Calculations on CVMo (P3m1) (1 + 1 superlattice) with v2-sregTM yield a calculated energy band gap of 0.00 eV. Experimentally, CVMo (hexagonal) has a band gap of 0 eV (a metal, no gap).

With EAM (force field), we obtain for intermetallic PdNi3 (P63/mmc, #194) a G_Hill of 51.84 GPa, an aggregate Young's modulus Y (VRH) of 139.1 GPa, a C11 of 237.5 GPa, a C12 of 131.6 GPa, a C13 of 83.74 GPa and a C33 of 248.0 GPa.

Calculations on lutetium copper silicide (LuCuSi) (P63/mmc, #194) with GGA-PBEsol yield a volume of 17.0 Å³ per atom. As measured, it has a volume of 17.33 Å³/atom (diffraction).

Calculations on BaSrRuNbO6 (R-3m, #166) ((2+2) SL) with r²SCAN yield an enthalpy of formation of -2.74 eV/atom.

With GGA-PBEsol, we obtain for Sc2SeSF2 (Pmm2, #25) ((3+3) SL) a directionally averaged hole effective mass (harmonic mean) of 0.481 mₑ.

Calculations on intermetallic Pd2AgSn (Fm-3m, #225) with DFT-LDA yield a near-Fermi-level density of states (DOS, window half-width ≈ 0.4 eV) of 0.399 states/eV per atom.

Calculations on W3Sn (Pm-3n) with AM05 yield an optical reflectance for 589 nm light of 56.97 %, an index of refraction at 589 nm of 4.679, an imaginary part of the refractive index at 589 nm of 3.352, an index of refraction at 193 nm of 1.678 and an imaginary part of the refractive index at 193 nm of 2.508.

Calculations on intermetallic TiIr2 (C2/m, #12) with r²SCAN yield a near-Fermi-level density of states (DOS, window half-width ≈ 0.4 eV) of 0.560 states/eV per atom.

With BLYP, we obtain for MoTe2F (R-3m, #166) (remark: doubtful: it includes the strain energy of another functional's geometry) an enthalpy of formation of -0.41 eV/atom.

With GGA-PBEsol, we obtain for intermetallic Co3Ni3Cu2 (Pmm2, #25) ((1+1) SL) a magnetic moment of 0.81 μ_B/atom.

Calculations on yttrium carbide (Y5C) (R-3m, #166) with N12 yield a near-Fermi-level density of states (DOS, window half-width ≈ 0.4 eV) of 1.290 states/eV per atom.

Calculations on Os4Al (I4/m) with optPBE-vdW yield a volume of 14.5 Å³ per atom.

Calculations on intermetallic MgTaAu2 (P4/mmm, #123) with HSE yield a calculated energy band gap of 0.00 eV.

With r²SCAN, we obtain for Ta2Zr2In2AlGa (P4mm) (1 + 1 superlattice) a near-Fermi-level density of states (DOS, window half-width ≈ 0.4 eV) of 0.449 states/eV per atom.

With TPSSh, we obtain for lanthanum aluminum telluride (LaAlTe2) (Pm, #6) a volume of 29.1 Å³ per atom.

Calculations on Co2Cu (I4/mmm) with WC yield a volume of 10.9 Å³ per atom.

Calculations on cadmium mercury sulfide (CdHgS2) (R-3m, #166) with r²SCAN yield an enthalpy of formation of -0.39 eV/atom.

Calculations on niobium aluminum antimonide (Nb6AlSb) (Pm-3, #200) ((1+1) SL) with HSE yield a near-Fermi-level density of states (DOS, window half-width ≈ 0.4 eV) of 0.821 states/eV per atom.

With WC, we obtain for intermetallic Ti2FeRh (Fm-3m, #225) a near-Fermi-level density of states (DOS, window half-width ≈ 0.4 eV) of 0.980 states/eV per atom, a spin polarization near EF of 18.83 %, a highest spin magnetic moment among all atomic sites of 0.731 μ_B, a spin-orbit-induced magnetic anisotropy energy (positive for an easy axis) of 0.000 meV per atom, an E_MCA/V (easy axis positive) of 0.000 MJ/m³ and an orbital magnetic moment of the most magnetic element of 0.011 μ_B.

Calculations on Sr2Ni2Cu2SiGe (P3m1) (2 + 2 superlattice) with GGA-PBEsol yield an enthalpy of formation of -0.39 eV/atom.

With GGA-PBEsol, we obtain for intermetallic Cu2PdAuSn2 (I4mm, #107) ((1+1) SL) an enthalpy of formation of -0.21 eV/atom.

Calculations on yttrium bismuth oxide (YBiO3) (P-3m1, #164) ((2+2) SL) with HSE yield a calculated energy band gap of 3.21 eV. In the lab, YBiO3 (defective fluorite-type cubic, Fm-3m) shows a smallest direct gap of 3.6 eV (film, spectroscopic ellipsometry and optical transmission).

Calculations on Zn2Cd2S2SeTe (C2, #5) ((1+1) SL) with Stillinger-Weber (force field) yield a volume of 25.1 Å³ per atom.

With revTPSS, we obtain for intermetallic Sc2Al (P63/mmc, #194) (remark: doubtful: it includes the strain energy of another functional's geometry) an enthalpy of formation of -0.35 eV/atom.

Calculations on Sc6BC (P2/c) (2 + 2 superlattice) with PET-OMat-S (machine-learned potential) yield a G_Hill of 22.44 GPa, an aggregate Young's modulus Y (VRH) of 59.47 GPa, a Poisson's ratio (Voigt–Reuss–Hill average) of 0.325, a longitudinal sound speed in the polycrystalline material of 5.423 km s⁻¹, a transverse wave speed cT in a polycrystalline solid of 2.760 km s⁻¹ and an elastic Debye temperature θD of 335.8 K.

With r²SCAN, we obtain for AgAlCl3I (P1, #1) an electron effective mass m* of 0.44 mₑ.

Calculations on intermetallic TaNbCo3Ru (P2/c, #13) ((2+2) SL) with GGA-PBEsol (remark: doubtful) yield a magnetic moment of 0.06 μ_B/atom.

With DFT-LDA, we obtain for Cu2CrSbTe4 (R-3m, #166) ((2+2) SL) a highest spin magnetic moment among all atomic sites of 3.211 μ_B.

Calculations on intermetallic WIr4 (I4/m, #87) with r²SCAN yield a near-Fermi-level density of states (DOS, window half-width ≈ 0.4 eV) of 0.817 states/eV per atom.

With r²SCAN, we obtain for LaScAg2Cd2P4 (P3m1, #156) ((2+2) SL) an electron effective mass m* of 0.53 mₑ.

With r²SCAN, we obtain for intermetallic HfZrCoNi (Amm2, #38) a near-Fermi-level density of states (DOS, window half-width ≈ 0.4 eV) of 0.749 states/eV per atom.

Calculations on CaYSeS (P4/mmm, #123) ((1+1) SL) with rMS-RPBEl (remark: doubtful: it includes the strain energy of another functional's geometry) yield an enthalpy of formation of -1.91 eV/atom.